Computed values

Compound; Space group; System; Theory; Volume [Å³/atom]; observed
In3PAs2; Imm2, orthorhombic; -; SevenNet-l3i5 (machine-learned potential); 28.6; -
TaInSeS; Pmc2_1, orthorhombic; 2 + 2 superlattice; AM05; 22.0; -
Mo2S3Se; P3m1, trigonal; -; LDA; 17.5; -
L10 AgPd; P4/mmm; 1 + 1 superlattice; PBE; 16.4; -
BaSrTi2O6 (BST50); P4/mmm, tetragonal; 2 + 2 superlattice; PBE; 12.8; -
LiSbSe2; Pmmn, orthorhombic; -; revTPSS; 22.8; -
SnPbCSi; Pmm2; 3 + 3 superlattice; PET-OMAD-S (machine-learned potential); 22.2; -
SiGeC6; P-4m2, tetragonal; 1 + 1 superlattice; PET-MAD-S 1.6 (machine-learned potential); 8.3; -
Hf2Zn; I4/mmm, tetragonal; -; PET-OMat-S (machine-learned potential); 19.7; -
HgPbO3; R-3c, rhombohedral; -; revPBE; 15.1; -
YAuSn; P63mc; -; r2SCAN; 23.5; volume = 22.87 Å³/atom (diffraction)
In2Al2SSe3; P3m1, trigonal; -; PET-OMat-S+D3(BJ) (machine-learned potential); 25.8; -
Mg2SnSiO6; R3, rhombohedral; -; PBEsol; 9.8; -
NbWAl10; P321, trigonal; 2 + 2 superlattice; PET-MAD-S 1.6 (machine-learned potential); 15.5; -
Cd2TeSe; C2/m, monoclinic; -; PET-OMat-S (machine-learned potential); 26.8; -
NiAuMg2; P4/mmm; -; MACE-MPA-0 (machine-learned potential); 16.2; -
dhcp palladium; P6_3/mmc, hexagonal; -; PBE; 15.4; Pd (Fm-3m): volume = 14.71 Å³/atom (diffraction)
EuIn2Ge2; P4mm; -; PET-OMat-S (machine-learned potential); 30.2; -
Ga2AlAs2Sb; Imm2, orthorhombic; -; PET-OMat-S (machine-learned potential); 25.8; -
Sc2AlInN4; Pmma; 2 + 2 superlattice; SevenNet-0+D3(BJ) (machine-learned potential); 11.0; -
face-centered cubic cobalt; -; -; r2SCAN; 10.9; volume = 11.17 Å³/atom (diffraction)
zinc-blende GaSb; F-43m; -; r2SCAN+rVV10; 28.5; -
Cs2SnBr3Cl3; R3m; 1 + 1 superlattice; r2SCAN; 34.5; -
CoNiPd; P3m1, trigonal; -; PBE; 12.6; -